(100)-oriented HgNaPS4 surface [I-4], 12.7 Å thin film by DFT-PBEsol (remark: doubtful: the cells may differ in a second way, such as a distortion that only some of them made, so their differences needn't come from the stated change) => theoretical min. direct gap 2.329 eV
BaFS [C2/m] by hybrid DFT (HSE06) => theoretical min. direct gap 3.690 eV [lab value: band gap 2.7 eV (optical reflectance)]
(100)-oriented BrCl2RbSr surface [P4/mbm], 7.6 Å thin film by sX-LDA => theoretical min. direct gap 5.355 eV
CsScGeBr6 [P312] by hybrid DFT (HSE06) => theoretical min. direct gap 3.910 eV
(100)-oriented CdS3Zn2 surface [Imm2], 3.9 Å thin film by hybrid DFT (HSE06) => theoretical min. direct gap 3.581 eV
BaTeS3 [Pnma], (001) surface, 22.0 Å film by hybrid DFT (HSE06) => theoretical min. direct gap 2.912 eV
Ba2PI [R-3m], (11-20) surface, 11.7 Å film by DFT (r2SCAN) => theoretical min. direct gap 1.322 eV
AgI2Tl [I4/mcm] by r²SCAN+SOC => theoretical min. direct gap 1.637 eV
(11-20)-oriented Cl6NbRb surface [R-3m], 4.8 Å thin film by HSE12s => theoretical min. direct gap 3.700 eV
(001)-oriented AgBiSr surface [P4/nmm], 7.5 Å thin film by HSE03 (remark: doubtful: the gap is so narrow that the bands may be crossed or inverted) => theoretical min. direct gap 0.036 eV
Sb2ScY, thin (001)-oriented layer, roughly 8 Å in thickness, a {110} face of the cubic parent, outermost antimony substituted with arsenic by hybrid DFT (HSE06) => theoretical min. direct gap 0.946 eV
AsS4Y [P-1], atomically thin sheet, 1 monolayer by DFT (LDA) => theoretical min. direct gap 1.683 eV